With PBEsol, we obtain for Ti2V5W5 (space group P3m1, No. 156) a near-Fermi-level density of states (DOS, window half-width ≈ 0.4 eV) of 1.194 states/eV per atom.
Calculations on the (100) surface of Mg4CuZn (space group I422) (9.8 Å film) with r²SCAN+D3(BJ) (remark: doubtful) yield a near-Fermi-level density of states (DOS, window half-width ≈ 0.2 eV) of 0.459 states/eV per atom.
Calculations on Sn_Si[0] (site 3 of 3) in ordered Sn0.25Si0.25Ge0.5 (space group Pmm2, No. 25) (32-atom cell, from the pure elements) with PBEsol yield a formation enthalpy of -0.11 eV.
With PBEsol, we obtain for Rb4ZrTiSb4 (space group I222, No. 23) a bulk elastic modulus of 17 GPa.
With MS2, we obtain for Ca2Sn2TeSeO12 (space group C2) (remark: doubtful: it includes the strain energy of another functional's geometry) a ΔEf of -1.86 eV per atom.
Calculations on the (11-20) surface of Ti4SnN2O (space group P-6m2) (4.6 Å film) with PBEsol yield a surface energy of 2.06 J m⁻².
With MACE-MPA-0 (machine-learned potential), we obtain for RhPt3 (space group Fmmm, No. 69) a G_Hill of 74.18 GPa, an isotropic Young's modulus in the Voigt–Reuss–Hill (VRH) scheme of 202.3 GPa, a second-order elastic constant C11 of 316.1 GPa, a second-order elastic constant C12 of 212.7 GPa, a second-order elastic constant C13 of 213.4 GPa and a second-order elastic constant C33 of 314.4 GPa. In the lab, RhPt3 (alloy, Fm-3m) shows a Young's modulus of 201.3 GPa (compiled from Darling).
With PBEsol, we obtain for the (110) surface of TiTa2Se4 (space group C2/m) (13.1 Å film) a surface energy of 1.04 J m⁻².
With SevenNet-0 (machine-learned potential), we obtain for Ag3TeSeS2F (space group Cm) a mean atomic volume of 24.4 Å³/atom.
With r²SCAN+D3(BJ), we obtain for a neutral Te vacancy (2-fold site) in As2Te5 (space group C2/m) (35-atom cell) an average outward relaxation of the first-neighbor shell around the defect of 0.117 angstrom and a largest atomic shift in the host crystal of 0.377 angstrom.
With PBEsol, we obtain for a neutral Ta vacancy (site 3 of 5) in Ta11Nb (space group C2/m) (36-atom cell) a near-Fermi-level density of states (DOS, window half-width ≈ 0.4 eV) of 1.282 states/eV per atom.
Calculations on BaSrCa2Au4In4 (space group C2/m, No. 12) with MACE-MPA-0 (machine-learned potential) yield a bulk elastic modulus of 39 GPa.